Computed values

rVV10 predicts that HfZr3Cl8 in R3m has a calculated smallest direct gap of 0.846 eV.
DFT-PBEsol gives tetragonal Ca<sub>3</sub>STe<sub>2</sub> in No. 139 a calculated smallest direct gap of 1.559 eV.
Measurements on PbO (P4/nmm) find a smallest direct gap of 2.84 eV (300 K, optical absorption). vdW-DF-cx gives cubic lead monoxide (PbO) in No. 198 (remark: doubtful: this method may have relaxed the cell to another structure than the given one) a calculated smallest direct gap of 1.434 eV.
In the lab, NaNbO3 (Pbcm) shows a smallest direct gap of 4.45 eV (295 K, spectroscopic ellipsometry). DFT-HSE06 gives ilmenite-type sodium niobium oxide a calculated smallest direct gap of 5.669 eV.
DFT-HSE06 gives orthorhombic Cd<sub>3</sub>ZnSe<sub>4</sub> in No. 38 (applied [010]–[100] shear of +3.6%) a calculated smallest direct gap of 1.525 eV, an energy relative to the unstrained cell of 1.235 meV/atom and a shear stress of 0.401 GPa.
DFT-HSE06 predicts that Be2Cd2STe3 in P-4m2 (on the lattice of Be2Zn2STe3) has a calculated smallest direct gap of 1.807 eV.
When unstrained Bi2Te2S (R-3m) is measured, the band gap is 0.22 eV (polycrystal, from the Seebeck coefficient against temperature). evGW0@r²SCAN predicts that tetradymite Bi<sub>2</sub>Te<sub>2</sub>S (applied [1-100]–[0001] shear of +1.12%) has a calculated smallest direct gap of 0.742 eV.
DFT-HSE06 gives trigonal RbMgBiCl<sub>6</sub> in No. 149 a calculated smallest direct gap of 5.092 eV.
RS-DDH predicts that tetragonal KAlGeO<sub>4</sub> in No. 82 (using the KAlSiO<sub>4</sub> cell parameters) has a calculated smallest direct gap of 8.323 eV.
WC gives rhombohedral Ga<sub>4</sub>SiGe<sub>3</sub>O<sub>14</sub> in No. 166 (using the In<sub>4</sub>SiGe<sub>3</sub>O<sub>14</sub> cell parameters) a calculated smallest direct gap of 0.260 eV.
optB88-vdW predicts that tetragonal RbBaBi in No. 129 has a calculated smallest direct gap of 0.551 eV.
WC predicts that tetragonal Cs<sub>2</sub>PtF<sub>4</sub>Cl<sub>2</sub> in No. 139 (+2% uniaxial deformation along [001], cell otherwise fixed) has a calculated smallest direct gap of 1.825 eV.
DD-RSH-CAM predicts that γ-caesium lead iodide (+1% (001) biaxial strain, out-of-plane dimension fixed) has a calculated smallest direct gap of 3.898 eV.
DD-r²SCANH predicts that tetragonal HfZrGe<sub>2</sub>O<sub>8</sub> in No. 119 (+0.8% equibiaxial strain in (100)) has a calculated smallest direct gap of 7.304 eV.
DD-r²SCANH gives monoclinic Ca<sub>2</sub>LaTaO<sub>6</sub> in No. 12 a calculated smallest direct gap of 6.176 eV.
mTASK gives monoclinic Au<sub>2</sub>Al<sub>2</sub>Se<sub>3</sub>Te in No. 5 (under an applied pressure of 4 GPa) a calculated smallest direct gap of 2.440 eV.